Simulation summary

| Formula | Space group | Theory | V/N [A^3/atom] | measured |
|---|---|---|---|---|
| monoclinic Zn$_2$Hg$_2$S$_3$Se | Pm | Stillinger-Weber (force field) | 23.1 | - |
| Pd2AgSn4 | R-3m | DFT (r2SCAN) | 22.1 | - |
| monoclinic LaZnIn | C2/m | DFT (r2SCAN) | 25.4 | - |
| orthorhombic CdGeAs$_2$ (cadmium germanium diarsenide) | Fdd2 | DFT-PBEsol | 25.0 | - |
| orthorhombic Co$_5$Si$_3$ | Cmmm | PET-OMat-S (machine-learned potential) | 10.6 | - |
| monoclinic La$_8$P$_4$S$_3$ | C2/m | hybrid DFT (HSE06) | 28.0 | - |
| orthorhombic CoPdZrSi$_2$ | F222 | hybrid DFT (HSE06) | 14.3 | - |
| tetragonal Y$_5$Sc$_4$Rh$_4$ | I4/m | DFT-PBEsol | 22.0 | - |
| orthorhombic Ta$_3$Pd | Cmmm | DFT (r2SCAN) | 17.1 | - |
| orthorhombic Ti$_2$NbCo$_4$Ge$_4$ | Immm | MACE-MPA-0 (machine-learned potential) | 13.9 | - |
| ZrGeO4 | I41/a | rigid-ion Morse (force field) | 10.5 | volume 10.41 Å³/atom (diffraction) |
| hexagonal LaRhSn | P$\bar{6}$2m | DFT-PBEsol | 22.3 | - |
| tetragonal ordered Hf$_{0.5}$Zr$_{0.5}$Ga | I$\bar{4}$m2 | DFT-PBEsol | 18.4 | - |
| Ta4C2SeS3 | Pm | HSE06+D3(BJ) | 15.3 | - |
| monoclinic Hg$_2$Zn$_8$S$_2$Te$_3$Se$_5$ | C2 | DFT (r2SCAN) | 25.0 | - |
| TaNb3Ru4 | P4/mmm | DFT-PBEsol | 15.5 | - |